Calculated properties

Task: estimate the PBEsol result for Zn2CuO3 (space group No. 146) (5 GPa) (remark: doubtful).
Answer: electronic density of states near the Fermi level (within about 0.4 eV) 0.463 states/eV per atom and spin polarization around the Fermi energy -39.36 %

Task: estimate the LDA result for Sn2ZnMgO6 (space group No. 146).
Answer: hole effective mass mh* harmonically averaged over directions 1.935 mₑ

Task: estimate the r2SCAN+D4 result for Cd3Se2Te (space group No. 156) (P3m1 ordering, 33% unlike pairs) (remark: doubtful: it includes the strain energy of another functional's geometry).
Answer: E_form -0.65 eV/atom

Q: What does PW91 give for CuO (space group No. 225)?
A: The electronic density of states near the Fermi level (within about 0.4 eV) is 0.726 states/eV per atom.

Task: estimate the LDA result for Al2CO (space group No. 187) (6 GPa).
Answer: computed VBM–CBM gap 1.87 eV

Q: What does r2SCAN give for tetragonal ZrOS (space group P4/nmm) (+3% uniaxial strain along [110], other dimensions held)?
A: The hole effective mass mh* harmonically averaged over directions is 0.503 mₑ, the strain energy per atom is 11.19 meV per atom and the uniaxial stress σ (positive in tension) is 8.538 GPa.

Task: estimate the PBE result for Pb4SnSi (space group No. 156) (4.5 GPa).
Answer: volumetric change -10.86 %

Task: estimate the revPBE+D3(BJ) result for MgAgInSn (space group F-43m).
Answer: cell volume per atom 21.9 Å3/atom

Task: estimate the HSE06@PBE result for monoclinic ZrO2 (space group No. 14) ((001) in-plane biaxial strain of -4.5%).
Answer: computed Eg^dir 6.094 eV
In experiments on unstrained ZrO2 (monoclinic, P21/c), the smallest direct gap is 5.3 eV (electron energy loss spectroscopy).

Q: What does r2SCAN give for zuktamrurite (FeP2) ((001) in-plane biaxial strain of +4.5%)?
A: The cell volume per atom is 13.5 Å3/atom.

Q: What does PBE give for CuMnSb (space group I-4m2) (+2% uniaxial strain along [110])?
A: The electronic density of states near the Fermi level (within about 0.4 eV) is 0.375 states/eV per atom, the maximum spin magnetic moment on a single atom is 3.945 Bohr magnetons, the strain energy per atom is 0.977 meV per atom and the uniaxial stress σ (positive in tension) is 0.956 GPa.
Experiment gives unstrained CuMnSb (cubic half-Heusler, F-43m) an ordered moment of 3.9 μB (for Mn).

Q: What does WC give for NbTi4N5 (space group No. 166) (-0.8% axial strain in the [0001] direction)?
A: The electronic density of states near the Fermi level (within about 0.2 eV) is 0.429 states/eV per atom.